rVV10 run on triclinic PbBiF7 (space group P-1) finished: frequency of the lowest Γ-point optical mode (negative values denote imaginary frequencies) = 31.47 cm^-1
PBEsol run on tetragonal ZrAg2MgSe4 (space group I-4) finished: average electron effective mass = 0.77 m0
HSE06+D3 run on C20H14S2 (space group P21/c) finished: V/N = 10.2 A^3/atom [experimental value: volume 10.11 Å³/atom (93 K, diffraction)]
EAM (force field) run on PtPd2Cu9 (space group I4/mmm), I4/mmm order with 56% unlike pairs finished: energy per atom referenced to the P4/mmm atomic arrangement = 6.003 meV atom⁻¹
r²SCAN+D3(BJ) run on triclinic C10H4Cl5NO2S (space group P-1), -1% uniaxial strain along [001] finished: V/N = 15.0 A^3/atom [experimental value: unstrained C10H4Cl5NO2S (P-1): volume 15.86 Å³/atom (294 K, diffraction)]
r²SCAN+SOC run on NiAs-type IrSb finished: formation energy from the elements = -0.23 eV/atom
PBEsol run on V3FeCo4 (space group I4/mmm), at 7.5 GPa finished: a-axis lattice constant = 3.499 Å, length of lattice vector c = 13.84 Å, density = 8.712 g cm⁻³, mean NN distance = 2.436 Å, minimum distance from Co to its nearest neighbors = 2.427 Å, maximum distance from Co to its first-shell neighbors = 2.525 Å
SevenNet-l3i5 (machine-learned potential) run on monoclinic SnSc6GeO4 (space group C2/m) finished: V/N = 15.2 A^3/atom
BLYP run on hexagonal CsIF2 (space group P6_3/mmc) finished: formation energy from the elements = -2.12 eV/atom
HISS run on orthorhombic AlAu5 (space group Pmmn) finished: calculated energy gap = 0.00 eV
AM05 run on orthorhombic Al5PtNi2 (space group Imm2) finished: calculated energy gap = 0.00 eV
PBEsol run on Mn5Ni (space group P4/mmm) (remark: doubtful) finished: a-axis lattice constant = 2.446 Å, length of lattice vector c = 10.47 Å, density = 8.834 g cm⁻³, mean NN distance = 2.442 Å
rev-vdW-DF2 run on rhombohedral PdLi2Br6 (space group R-3) finished: formation energy from the elements = -1.09 eV/atom
GLLB-SC run on trigonal HgCdBeSe3 (space group P3m1), +1% biaxial strain in the (0001) plane finished: average electron effective mass = 0.09 m0
r²SCAN run on rhombohedral Al2Ga5As5Sb2 (space group R3m) finished: formation energy from the elements = -0.39 eV/atom
PBEsol+DMFT run on trigonal Cu5NiRh4 (space group P3m1), -1% biaxial strain in the (0001) plane finished: calculated energy gap = 0.00 eV